We ran PBE on AsMoSi (space group P4/nmm, tetragonal) (lattice parameters set to TaSiAs values) and found that its theoretical band gap is 0.0 eV.
We ran LDA on K2AuP (space group Cmcm) and found that its volume is 26 Å³ per atom. Experiment gives it a volume of 27.90 Å³/atom (diffraction).
We ran PBEsol on CuRh₃ (space group P-6m2, hexagonal) and found that its resistivity at 300 K is 13 μΩ cm.
We ran PBEsol on fluorite-type Ga₂Pt and found that its bulk modulus is 131 GPa.